| Compound | Space group | Method | Result | expt. |
|---|---|---|---|---|
| monoclinic SrMgZn4P4 | C2/m, monoclinic | hybrid DFT (HSE06) | calculated lowest direct bandgap 1.52 eV | - |
| trigonal Pb2TeI2 | P-3m1, trigonal | hybrid DFT (HSE06) | calculated lowest direct bandgap 1.74 eV | - |
| In3PS2 | P3m1 | hybrid DFT (HSE06) | calculated lowest direct bandgap 1.14 eV | - |
| Mg3P2 | P-3m1 | hybrid DFT (HSE06) | calculated lowest direct bandgap 2.62 eV | Mg3P2 (Ia-3): band gap = 1.6 eV (approximate value) |
| Cs3AgGe4 | Pmmn | hybrid DFT (HSE06) | calculated lowest direct bandgap 1.77 eV | - |
| tetragonal CsSnIBr2 | P4/mbm, tetragonal | hybrid DFT (HSE06) | calculated lowest direct bandgap 0.85 eV; calculated Eg (with SOC) 0.70 eV | CsSnIBr2 (alloy, Pm-3m): band gap = 1.65 eV (optical absorption onset) |
| chalcopyrite-type ZnSnP2 | - | hybrid DFT (HSE06) | calculated lowest direct bandgap 1.69 eV; mass density 4.48 g cm⁻³; signed distance to the hull of all other phases (positive above) -19 meV/atom | band gap = 1.69 eV (295 K, band-to-band photoluminescence), density = 4.52 g/cm³ (chalcopyrite, 298 K, X-ray) |
| tetragonal CsCuMgS2 | I-4m2, tetragonal | DFT (r2SCAN) | calculated lowest direct bandgap 2.31 eV | - |
| monoclinic Na4ZnTeO6 | C2, monoclinic | hybrid DFT (HSE06) | calculated lowest direct bandgap 4.16 eV; mass density 4.56 g cm⁻³; signed distance to the hull of all other phases (positive above) -5 meV/atom | - |
| TlI3 | C2/m | hybrid DFT (HSE06) | calculated lowest direct bandgap 1.56 eV | - |
| orthorhombic CaMgF4 | Cmc21, orthorhombic | hybrid DFT (HSE06) | calculated lowest direct bandgap 9.10 eV | - |
| monoclinic Ca2AcSbO6 | Pc, monoclinic | DFT (r2SCAN) | calculated lowest direct bandgap 4.72 eV | - |
| Ta2Pt3Se8 | Pbam | hybrid DFT (HSE06) | calculated lowest direct bandgap 1.32 eV | - |
| trigonal Y2O2(CN2) | P-3m1, trigonal | hybrid DFT (HSE06) | calculated lowest direct bandgap 5.20 eV | - |
| orthorhombic RbNaTiO3 | Cmcm, orthorhombic | hybrid DFT (HSE06) | calculated lowest direct bandgap 5.41 eV | - |
| CuVO2F2 | Cmcm | hybrid DFT (HSE06) | calculated lowest direct bandgap 0.74 eV | - |
| rhombohedral Tl2BrF | R-3m, rhombohedral | hybrid DFT (HSE06) | calculated lowest direct bandgap 2.75 eV | - |
| NaMgAs | P63mc | hybrid DFT (HSE06) | calculated lowest direct bandgap 1.40 eV | - |
| Li4CdP2 | R3m | hybrid DFT (HSE06) | calculated lowest direct bandgap 1.84 eV | - |
| tetragonal Li2HgSnTe4 | I-42m, tetragonal | hybrid DFT (HSE06) | calculated lowest direct bandgap 1.27 eV | - |
| TlAlF4 | C2/c | hybrid DFT (HSE06) | calculated lowest direct bandgap 5.65 eV; mass density 5.99 g cm⁻³; signed distance to the hull of all other phases (positive above) -12 meV/atom | TlAlF4 (tetragonal, P4/mmm): density = 6.09 g/cm³ |
| orthorhombic Cs2Lu2Sn3O10 | Cmcm, orthorhombic | DFT (r2SCAN) | calculated lowest direct bandgap 3.20 eV | - |
| AgBiP2Se6 | R3 | hybrid DFT (HSE06) | calculated lowest direct bandgap 2.49 eV; mass density 4.90 g cm⁻³ | AgBiP2Se6 (R-3): smallest direct gap = 1.67 eV (20 K, micro-thermoreflectance) |
| hexagonal Cs2ZrI6 | P63mc, hexagonal | hybrid DFT (HSE06) | calculated lowest direct bandgap 2.62 eV | - |